Calculated properties

crystal, symmetry, case, experimental value, method, remark, result
AlNbPd6(113), P4/mmm, -, -, DFT (r2SCAN), -, surface energy 1.81 J/m2
orthorhombic CaZrO3, Pnma, (001) surface, -, r2SCAN+rVV10, -, valence band maximum below the vacuum level 6.16 eV
In8Sn3Sr3, Cm, -, -, r2SCAN+rVV10, -, heat of formation -0.40 eV/atom
ammonium tin tribromide (NH4SnBr3), Pnma, -, -, hybrid DFT (HSE06), -, calculated lowest direct bandgap 3.53 eV
defect chalcopyrite manganese gallium selenide, -, "gap: G0W0, wavelength: 589, thickness: 500", -, r2SCAN with independent particles and G0W0's gap, -, abs. coeff. (589 nm) 0.00 per μm; theoretical maximum solar cell efficiency for a film 500 nm thick 3.5 %; independent-particle electronic dielectric constant 6.02; constringence 12.3
Ba7O88SnTa32, P312, -, -, hybrid DFT (HSE06), -, calculated band gap including spin-orbit coupling 3.30 eV
Mg2VN3, Cmc21, -, -, DFT (r2SCAN), -, ρ_calc 3.27 g cm⁻³; energy relative to the most stable decomposition products -116 meV/atom; energy of cohesion 4.90 eV/atom
Cu4LaZn8, I4/mmm, -, -, DFT (r2SCAN), -, ρ_calc 7.90 g cm⁻³; energy relative to the most stable decomposition products 47 meV/atom; energy of cohesion 2.61 eV/atom; density of states at the Fermi energy 0.43 per eV per atom
Ba5SnIr4O18, P1, -, -, DFT (r2SCAN), the magnetic order is undecided, largest site-resolved magnetic moment 0.97 Bohr magnetons; J_s 0.10 T; energy advantage of parallel spin alignment over the best alternative arrangement -33 meV per magnetic atom
GeRhY(101), Pnma, -, -, DFT (r2SCAN), -, adsorption energy of intact H2 (r²SCAN) -0.18 eV
HfO5Te, C2/c, -, -, DFT (r2SCAN), -, "energy of the next band above the CBM at the same k-point, relative to the CBM 2.31 eV; smallest energy separation to the next band among states near the valence band maximum 0.19 eV; hole effective mass in the lightest direction 1.56 m₀; maximum eigenvalue of the hole effective-mass tensor 4.90 m₀; energy separation between the VBM and the opposite-spin valence band edge 0.00 eV; vertical energy spacing from the valence band edge to the next band below 0.34 eV"
cobalt antimony sulfide (CoSbS), P2_13, V_S⁰ defect, -, DFT (r2SCAN), -, total magnetic moment change ΔM upon vacancy formation 0.00 Bohr magnetons
PdTeI, P42/mmc, "(100) surface, slab: large", -, RPBE, relaxed again to a volume 9% larger than its try's, sulfur adsorption energy calculated with the RPBE functional 0.694 eV
Ba3Mo2O9, R-3c, -, -, hybrid DFT (HSE06), -, electronic part of the relative permittivity (ε_el) 3.87; lowest Γ-point optical vibrational wavenumber 51 cm-1; frequency of the highest optical mode at the Γ point (LO–TO splitting included) 877 cm-1
Cu23O24V, P-1, -, -, r2SCAN+U, -, calculated band-gap energy 0.32 eV
Al2O2Y5, Imma, -, -, DFT-PBEsol, -, total magnetic moment per atom 0.00 μ_B/atom
CaO4Y2, Fd-3m, -, -, DFT (r2SCAN), -, ρ_calc 4.23 g cm⁻³; energy relative to the most stable decomposition products 57 meV/atom; energy of cohesion 6.73 eV/atom
Cs2Se4Si, C2/m, -, -, hybrid DFT (HSE06), -, calculated band-gap energy 2.89 eV
B2Os2Sr, I4/mmm, -, -, DFT (r2SCAN), -, calculated band-gap energy 0.00 eV
NiO2Rb2, I4/mmm, -, volume 22.82 Å³/atom (diffraction), r2SCAN+U+rVV10, -, atomic volume 22.0 Å³ per atom
BiMoO4(111), Cmcm, -, -, DFT (r2SCAN), -, workfunction 4.91 eV
Ga4Sb2SeSn(102), I-42m, -, -, DFT (r2SCAN), -, surface energy 0.55 J/m2
Au3Ga2Sr2, Cmcm, -, -, DFT (r2SCAN), -, modulus of rigidity (G) 22 GPa; Young's modulus (Y) 59 GPa
CoGeMn(112), Pnma, -, -, DFT (r2SCAN), -, workfunction 4.49 eV
Ca2N3Ta, C2/c, -, -, DFT (r2SCAN), -, calculated band-gap energy 2.91 eV
AgTa3O8, Ibam, -, -, DFT (r2SCAN), -, heat of formation -2.74 eV/atom
Sr4Zr3TiO12, P-1, -, -, DFT (r2SCAN), -, ρ_calc 5.35 g cm⁻³; energy relative to the most stable decomposition products 14 meV/atom; energy of cohesion 6.69 eV/atom
CdSiP2, I-42d, (103) surface, -, DFT (r2SCAN), -, surface energy 0.95 J/m2
CuScSi, Pnma, -, -, DFT (r2SCAN), -, modulus of rigidity (G) 68 GPa; Young's modulus (Y) 172 GPa
YInO3, Pnma, -, YInO3 (P63cm): volume 13.86 Å³/atom (diffraction), DFT (r2SCAN), -, atomic volume 12.9 Å³ per atom
Nb3Ni2, I4/mmm, -, -, r2SCAN+rVV10, -, compression modulus 197 GPa
SrRuO3, Pnma, -, density 6.484 g/cm³ (orthorhombic), DFT (r2SCAN), -, ρ_calc 6.48 g cm⁻³; energy relative to the most stable decomposition products -19 meV/atom; energy of cohesion 5.37 eV/atom; density of states at the Fermi energy 0.24 per eV per atom